[GGA-PBE] Al₂AsSb (P-4m2, No. 115): shear sound speed (polycrystalline) = 2.934 km/s, Debye temperature from elastic wave velocities = 324.6 K
[GGA-PBE] VTiSi₂ (Pmmm, No. 47): shear sound speed (polycrystalline) = 3.466 km/s, Debye temperature from elastic wave velocities = 482.4 K
[GGA-PBEsol] tetragonal LiYO2 (I41/amd) (remark: doubtful): shear sound speed (polycrystalline) = 3.458 km/s, Debye temperature from elastic wave velocities = 494.7 K
[GGA-PBEsol] CdZn₃S₃Se (Pm, No. 6): shear sound speed (polycrystalline) = 2.387 km/s, Debye temperature from elastic wave velocities = 287.4 K
[GGA-PBEsol] TaNbCN (Pmm2, No. 25): shear sound speed (polycrystalline) = 4.149 km/s, Debye temperature from elastic wave velocities = 617.3 K
[GGA-PBE] In₂YAlN₄ (Cm, No. 8): shear sound speed (polycrystalline) = 2.984 km/s, Debye temperature from elastic wave velocities = 403.2 K
[PET-OMat-S (machine-learned potential)] YScN₂ (Fd-3m, No. 227): shear sound speed (polycrystalline) = 4.975 km/s, Debye temperature from elastic wave velocities = 693.4 K
[vdW-DF] VNb (P2₁/m, No. 11): shear sound speed (polycrystalline) = 1.819 km/s, Debye temperature from elastic wave velocities = 242.0 K; vs experiment: VNb (alloy, Im-3m): Debye temperature 298 K (calorimetric, low-temperature specific heat)
[GFN1-xTB (tight binding)] SnSi5Ge6 (Pmm2): shear sound speed (polycrystalline) = 2.986 km/s, Debye temperature from elastic wave velocities = 345.0 K
[GGA-PBE] Ba₂PSbO₆ (Fm-3m, No. 225): shear sound speed (polycrystalline) = 3.223 km/s, Debye temperature from elastic wave velocities = 449.4 K
[GGA-PBEsol] Al₅NP₃As (Imm2, No. 44): shear sound speed (polycrystalline) = 4.103 km/s, Debye temperature from elastic wave velocities = 516.6 K
[GGA-PBEsol] KYSn₂O₆ (Fm-3m, No. 225): shear sound speed (polycrystalline) = 3.938 km/s, Debye temperature from elastic wave velocities = 555.5 K
[r²SCAN] SnTe (P6₃/mmc, No. 194), optimized from the NiAs prototype: shear sound speed (polycrystalline) = 1.826 km/s, Debye temperature from elastic wave velocities = 188.9 K, avg. Fermi velocity vF = 5.670 10⁵ m/s; vs experiment: SnTe (Fm-3m): transverse speed of sound 1750 m/s (ultrasonic pulse echo); SnTe (cubic, Fm-3m): Debye temperature 140 K
[MACE-MPA-0+D3(BJ) (machine-learned potential)] NaLiS₂ (P3m1, No. 156): shear sound speed (polycrystalline) = 2.484 km/s, Debye temperature from elastic wave velocities = 313.6 K
[r²SCAN] cubic InN: shear sound speed (polycrystalline) = 2.836 km/s, Debye temperature from elastic wave velocities = 378.6 K; vs experiment: InN (wurtzite, P63mc): Debye temperature 660 K (calorimetric, calorimetry)
[GGA-PBEsol] polar orthorhombic ZrO₂: shear sound speed (polycrystalline) = 4.141 km/s, Debye temperature from elastic wave velocities = 614.0 K; vs experiment: ZrO2 (phase not stated): transverse speed of sound 3660 m/s (ceramic, sample density 5.70 g/cm3)
[SevenNet-l3i5 (machine-learned potential)] MgHg₂ZnSe₄ (I-42m, No. 121): shear sound speed (polycrystalline) = 1.589 km/s, Debye temperature from elastic wave velocities = 175.0 K
[GFN1-xTB (tight binding)] Al₂PAs (R3m, No. 160): shear sound speed (polycrystalline) = 3.294 km/s, Debye temperature from elastic wave velocities = 393.8 K
[GGA-PBEsol] hexagonal close-packed Na (remark: doubtful): shear sound speed (polycrystalline) = 1.542 km/s, Debye temperature from elastic wave velocities = 155.9 K; vs experiment: Debye temperature 159 K (hcp, calorimetric); Na (Im-3m): transverse speed of sound 1620 m/s
[GGA-PBEsol] Ga₂AsCl (Pmn2₁, No. 31): shear sound speed (polycrystalline) = 1.604 km/s, Debye temperature from elastic wave velocities = 180.8 K
[GGA-PBEsol] RbKAs₂F₁₂ (P-1, No. 2): shear sound speed (polycrystalline) = 1.355 km/s, Debye temperature from elastic wave velocities = 181.3 K
[DFT-LDA] zinc-blende CdS (F-43m, No. 216): shear sound speed (polycrystalline) = 1.879 km/s, Debye temperature from elastic wave velocities = 220.3 K; vs experiment: CdS (P63mc): transverse speed of sound 1.79 km/s; CdS (hexagonal, P63mc): Debye temperature 215 K
[Stillinger-Weber (force field)] CdHgZn₃Te₅ (Cc, No. 9): shear sound speed (polycrystalline) = 1.732 km/s, Debye temperature from elastic wave velocities = 185.2 K
[GGA-PBE] Ag₂CdPb (Pmm2, No. 25): shear sound speed (polycrystalline) = 0.882 km/s, Debye temperature from elastic wave velocities = 106.1 K
[MACE-MPA-0 (machine-learned potential)] NiPd (P4mm, No. 99): shear sound speed (polycrystalline) = 2.581 km/s, Debye temperature from elastic wave velocities = 364.0 K
[PET-OMAD-S (machine-learned potential)] Au₂In₃Sn (R-3m, No. 166), ordered R-3m structure with 50% unlike-atom pairs: shear sound speed (polycrystalline) = 1.112 km/s, Debye temperature from elastic wave velocities = 130.8 K
[PBE+D3(BJ)] CdO (Fm-3m): shear sound speed (polycrystalline) = 2.431 km/s, Debye temperature from elastic wave velocities = 343.1 K; vs experiment: Debye temperature 415 K (cubic)
[GFN1-xTB (tight binding)] rock-salt SiC: shear sound speed (polycrystalline) = 7.508 km/s, Debye temperature from elastic wave velocities = 1172 K; vs experiment: SiC (3-layer polytype, F-43m): Debye temperature 1110 K (calorimetric, T→0 limit from published cryogenic heat capacities); SiC (phase not stated): transverse speed of sound 7.74 km/s (ceramic, SiC-B grade, density 3.23 g/cm3)
[LDA+U] BCT-ZnO: shear sound speed (polycrystalline) = 2.585 km/s, Debye temperature from elastic wave velocities = 387.9 K; vs experiment: ZnO (P63mc): transverse speed of sound 2945 m/s (single crystal, thickness shear mode); ZnO (wurtzite, P63mc): Debye temperature 416 K (calorimetric, low-temperature limit)
[GGA-PBE] WO3 (Pm-3m): shear sound speed (polycrystalline) = 4.308 km/s, Debye temperature from elastic wave velocities = 591.1 K; vs experiment: WO3 (phase not stated): Debye temperature 380 K (1 to 55 K, calorimetric, heat capacity)
[EAM (force field)] FeNi2 (Cmcm): shear sound speed (polycrystalline) = 3.765 km/s, Debye temperature from elastic wave velocities = 570.4 K
[PET-MAD-S 1.6 (machine-learned potential)] SiSn (P6₃mc, No. 186): shear sound speed (polycrystalline) = 2.587 km/s, Debye temperature from elastic wave velocities = 284.9 K